Computed values

Calculations on a (11-20)-oriented surface of TaNbCN (space group R3m) (9.5 Å thick layer) with DFT (PBE) yield a D(E) averaged from about 0.2 eV below to about 0.2 eV above EF of 0.463 states/eV per atom.
Calculations on a (010)-oriented surface of TaMo (space group Cmmm) (7.0 Å thick layer) with EAM (force field) yield a surface energy γ of 2.15 J/m^2.
With PET-OMAD-S (machine-learned potential), we obtain for Al4P2S3 (space group P-6m2) a shear modulus (VRH average) of 22.71 GPa, a polycrystalline Young's modulus (Hill) of 62.56 GPa, a second-order elastic constant C11 of 166.0 GPa, a second-order elastic constant C12 of 84.90 GPa, a second-order elastic constant C13 of 31.29 GPa and a second-order elastic constant C33 of 148.8 GPa.
Calculations on an Al-on-Si substitution (site 2 of 2) in GeSi5N8 (space group I-4) (1 in every 10 substituted) with HSE06+D3(BJ) yield a theoretical maximum gap around the Fermi energy of 4.351 eV, a theoretical energy of the lowest unoccupied state relative to the highest occupied state of 0.000 eV, a total spin magnetic moment of the cell of 1 Bohr magnetons and a highest spin magnetic moment among all atomic sites of 0.075 Bohr magnetons.
With DFT (PBEsol), we obtain for a Cl-on-O substitution in rutile RuO2 (1 in every 16 substituted) a D(E) averaged from about 0.4 eV below to about 0.4 eV above EF of 0.628 states/eV per atom.
Calculations on a (0001)-oriented surface of SnO2 (space group P3221) (8.3 Å thick layer) with DFT (PBE) yield an ionization potential (IP) of 7.15 eV. When SnO2 (P42/mnm) is measured, the ionisation energy is 8.6 eV.
With PET-OMat-S (machine-learned potential), we obtain for FeCoNi (space group P3m1) a shear modulus (VRH average) of 56.28 GPa, a polycrystalline Young's modulus (Hill) of 151.9 GPa, a second-order elastic constant C11 of 289.5 GPa, a second-order elastic constant C12 of 138.8 GPa, a second-order elastic constant C13 of 84.75 GPa and a second-order elastic constant C33 of 316.7 GPa. As measured, FeCoNi (alloy, Fm-3m) has a shear modulus of 65 GPa (isotropic average from single-crystal sound velocities). As measured, FeCoNi (fcc, Fm-3m) has a Young's modulus of 162.3 GPa (tensile test).
Calculations on the (11-20) surface of RbBa2PCl2 (space group P-6m2) (8.9 Å film) with r2SCAN meta-GGA yield an ionization potential (IP) of 2.73 eV.
With DFT (PBE), we obtain for a (11-20)-oriented surface of GeMg2Se3 (space group P-3m1) (5.9 Å thick layer) an average distance from each atom to its closest neighbor of 2.694 Å, a geometric slab thickness excluding atomic radii of 4.018 Å and a min. internuclear distance of 2.657 Å.
Calculations on a (100)-oriented surface of MnP-type NiSi (space group Pnma) (10.3 Å thick layer) with DFT (PBEsol) yield a D(E) averaged from about 0.2 eV below to about 0.2 eV above EF of 0.387 states/eV per atom.
With DFT (PBE), we obtain for a (001)-oriented surface of rock-salt ScP (10.6 Å thick layer) an average distance from each atom to its closest neighbor of 2.617 Å, a geometric slab thickness excluding atomic radii of 8.133 Å and a min. internuclear distance of 2.576 Å.
Calculations on AlIn3As4 (space group P-43m) with DFT (PBE) yield a mean atomic volume of 27.8 Å³/atom.
Calculations on a 2D sheet of In6Te2SSe3 with revPBE (remark: doubtful) yield an electron affinity of 4.24 eV.
With DFT-LDA, we obtain for SnGeSeTe (space group Pm) a theoretical smallest valence-to-conduction band gap at the same k-point of 0.533 eV.
With PW91, we obtain for SrGaAl2Si (space group P-3m1) a D(E) averaged from about 0.4 eV below to about 0.4 eV above EF of 0.320 states/eV per atom.
Calculations on a (311)-oriented surface of ThB6 (space group Pm-3m) (4.9 Å thick layer) with r2SCAN meta-GGA yield a theoretical band gap of 0.00 eV. Measurements on bulk ThB6 (CaB6 type, Pm-3m) find a band gap of 0 eV (a metal, no gap).